Calculated properties

ScCu₂InO₄ (space group P-3m1), tin dopant on a scandium site, 1 in 4 by LDA -> calculated maximum bandgap in the neighbourhood of the Fermi energy 0.665 eV, calculated energy of the lowest unoccupied state relative to the highest occupied state 0.000 eV
half-Heusler TiCoAs by GGA-PBEsol -> calculated maximum bandgap in the neighbourhood of the Fermi energy 1.363 eV, calculated energy of the lowest unoccupied state relative to the highest occupied state 1.363 eV
CdSeO₃ (cadmium selenite) (space group Pnma), antimony dopant on a selenium site, 12.5% Sb by HSE06@PBE -> calculated maximum bandgap in the neighbourhood of the Fermi energy 2.397 eV, calculated energy of the lowest unoccupied state relative to the highest occupied state 1.194 eV, net spin magnetization integrated over the cell 1 μB, maximum site-projected spin moment 0.208 μB
ZnSiO₃ (zinc metasilicate) (space group R32) by GGA-PBEsol -> calculated maximum bandgap in the neighbourhood of the Fermi energy 3.179 eV, calculated energy of the lowest unoccupied state relative to the highest occupied state 3.179 eV
AgPS3 (space group C2/m), neutral S-on-Ag antisite, 30-atom cell by MS2 -> calculated maximum bandgap in the neighbourhood of the Fermi energy 0.917 eV, calculated energy of the lowest unoccupied state relative to the highest occupied state 0.325 eV
KReO₄ (potassium perrhenate) (space group C2/c) by PBE0@PBE -> calculated maximum bandgap in the neighbourhood of the Fermi energy 6.371 eV, calculated energy of the lowest unoccupied state relative to the highest occupied state 6.371 eV
GeSi₂N₄ (space group I-42d), neutral missing nitrogen atom, 28-atom cell by HSE -> calculated maximum bandgap in the neighbourhood of the Fermi energy 1.389 eV, calculated energy of the lowest unoccupied state relative to the highest occupied state 0.827 eV, net spin magnetization integrated over the cell 1 μB, maximum site-projected spin moment 0.101 μB
Ga3Al2P5 (space group Cm), neutral Al vacancy (site 2 of 2), 30-atom cell by GGA-PBEsol -> calculated maximum bandgap in the neighbourhood of the Fermi energy 1.218 eV, calculated energy of the lowest unoccupied state relative to the highest occupied state 0.000 eV
InAl₃N₄ (space group P3m1) by GGA-PBEsol -> calculated maximum bandgap in the neighbourhood of the Fermi energy 1.392 eV, calculated energy of the lowest unoccupied state relative to the highest occupied state 1.392 eV
GeSiO₄ (space group P-42₁m) by B3LYP -> calculated maximum bandgap in the neighbourhood of the Fermi energy 5.178 eV, calculated energy of the lowest unoccupied state relative to the highest occupied state 5.178 eV
Li₄TiO₄ (lithium orthotitanate) (space group Cmcm), neutral missing titanium atom, 36-atom cell by GGA-PBE -> calculated maximum bandgap in the neighbourhood of the Fermi energy 3.491 eV, calculated energy of the lowest unoccupied state relative to the highest occupied state 0.300 eV
InGa₂AlAs₄ (space group Pm), selenium dopant on an arsenic site (next to 1 Al, 1 Ga and 2 In), 25% Se by rSCAN -> calculated maximum bandgap in the neighbourhood of the Fermi energy 0.497 eV, calculated energy of the lowest unoccupied state relative to the highest occupied state 0.000 eV
In₃GaSe₄ (space group P3m1) by r²SCAN -> calculated maximum bandgap in the neighbourhood of the Fermi energy 0.811 eV, calculated energy of the lowest unoccupied state relative to the highest occupied state 0.811 eV
WS₂ (tungsten disulfide) (space group P6₃/mmc) by GGA-PBE -> calculated maximum bandgap in the neighbourhood of the Fermi energy 0.912 eV, calculated energy of the lowest unoccupied state relative to the highest occupied state 0.912 eV; vs lab value: band gap = 1.35 eV (layer-type)
PbSb2O6-type calcium metaantimonate, germanium dopant on an antimony site, 1 in 16 by r2SCAN+D3(BJ) -> calculated maximum bandgap in the neighbourhood of the Fermi energy 3.471 eV, calculated energy of the lowest unoccupied state relative to the highest occupied state 0.000 eV; vs lab value: undoped CaSb2O6 (layered structure, P-31m): band gap = 3.6 eV
Sb3GaSe4Te2, neutral Sb-on-Te antisite (site 2 of 2) in a sheet, 20-atom cell by PBE+D3(BJ) (remark: doubtful: the moment doesn't fit the electron count, so bands are partly filled on this k-mesh) -> calculated maximum bandgap in the neighbourhood of the Fermi energy 0.275 eV, calculated energy of the lowest unoccupied state relative to the highest occupied state 0.000 eV
ZrVF₆ (space group I4/mmm) by GGA-PBEsol -> calculated maximum bandgap in the neighbourhood of the Fermi energy 1.001 eV, calculated energy of the lowest unoccupied state relative to the highest occupied state 1.001 eV
ZnSnPAs (space group P3m1) by LDA -> calculated maximum bandgap in the neighbourhood of the Fermi energy 0.296 eV, calculated energy of the lowest unoccupied state relative to the highest occupied state 0.000 eV
MgZn₂O₃ (space group I-4m2), neutral missing magnesium atom, under -2.4% of biaxial strain in the (001) plane, 30-atom cell by HSEsol -> calculated maximum bandgap in the neighbourhood of the Fermi energy 2.394 eV, calculated energy of the lowest unoccupied state relative to the highest occupied state 0.000 eV, net spin magnetization integrated over the cell 2 μB, maximum site-projected spin moment 0.348 μB; vs lab value: MgZn2O3 (alloy, P63mc): band gap = 3.99 eV (film, optical transmission)
As₂Te₃ (arsenic telluride) (space group C2/m), germanium dopant on an arsenic site (next to 6 Te), 1 in 12 by r2SCAN+rVV10 (remark: doubtful) -> calculated maximum bandgap in the neighbourhood of the Fermi energy 0.324 eV; vs lab value: undoped As2Te3 (C2/m): band gap = 1.0 eV (298 K)
coesite (SiO2) (space group C2/c) by B3LYP -> calculated maximum bandgap in the neighbourhood of the Fermi energy 8.052 eV, calculated energy of the lowest unoccupied state relative to the highest occupied state 8.052 eV; vs lab value: SiO2 (phase not stated): band gap = 9.0 eV (indirect)
NaLiNb₂O₆ (space group R3) by AM05 -> calculated maximum bandgap in the neighbourhood of the Fermi energy 3.982 eV, calculated energy of the lowest unoccupied state relative to the highest occupied state 3.982 eV
Al₂PAs (space group Cm), cadmium dopant on an aluminum site (site 5 of 6), 8.33% Cd by PBEsol+D3 -> calculated maximum bandgap in the neighbourhood of the Fermi energy 0.988 eV, calculated energy of the lowest unoccupied state relative to the highest occupied state 0.000 eV
FeSi-type RuSi (space group P213) by HSE03 -> calculated maximum bandgap in the neighbourhood of the Fermi energy 0.801 eV, calculated energy of the lowest unoccupied state relative to the highest occupied state 0.801 eV; vs lab value: band gap = 0.31 eV (activated resistivity)
W₂S₃Se (space group Cm) by GFN1-xTB (tight binding) (remark: doubtful: it relaxed to a cell whose proportions differ from the given one's by over 8%) -> calculated maximum bandgap in the neighbourhood of the Fermi energy 1.595 eV, calculated energy of the lowest unoccupied state relative to the highest occupied state 1.595 eV
Ga₂PAs (space group R3m), neutral gallium-on-phosphorus antisite (site 2 of 2), 32-atom cell by GGA-PBE -> calculated maximum bandgap in the neighbourhood of the Fermi energy 0.447 eV, calculated energy of the lowest unoccupied state relative to the highest occupied state 0.000 eV; vs lab value: undoped GaP0.5As0.5 (alloy, F-43m): band gap = 2.05 eV
MoSSe (space group P-6m2) by r2SCAN+D3(BJ) -> calculated maximum bandgap in the neighbourhood of the Fermi energy 0.639 eV, calculated energy of the lowest unoccupied state relative to the highest occupied state 0.639 eV; vs lab value: MoSSe (P3m1): optical gap = 1.68 eV (film, 1 layer, photoluminescence)
In2Ga2AlP5 (space group Cm), neutral P-on-Ga antisite (site 1 of 2), 30-atom cell by GGA-PBEsol -> calculated maximum bandgap in the neighbourhood of the Fermi energy 0.238 eV, calculated energy of the lowest unoccupied state relative to the highest occupied state 0.238 eV
GaS (gallium(II) sulfide), silicon dopant on a gallium site in a sheet, 1 in 18 by HSE -> calculated maximum bandgap in the neighbourhood of the Fermi energy 2.730 eV, calculated energy of the lowest unoccupied state relative to the highest occupied state 0.166 eV, maximum site-projected spin moment 0.042 μB
KRbAgAlF₆ (space group F-43m), neutral missing potassium atom, 40-atom cell by GGA-PBEsol -> calculated maximum bandgap in the neighbourhood of the Fermi energy 3.515 eV, calculated energy of the lowest unoccupied state relative to the highest occupied state 0.000 eV
rutile germanium dioxide by HSE06@PBE -> calculated maximum bandgap in the neighbourhood of the Fermi energy 3.322 eV, calculated energy of the lowest unoccupied state relative to the highest occupied state 3.322 eV; vs lab value: band gap = 4.68 eV (rutile, 10 K, optical absorption)
GaTe (gallium telluride), free-standing 2D crystal, under +2.4% of biaxial strain in its plane by HSE -> calculated maximum bandgap in the neighbourhood of the Fermi energy 1.752 eV, calculated energy of the lowest unoccupied state relative to the highest occupied state 1.752 eV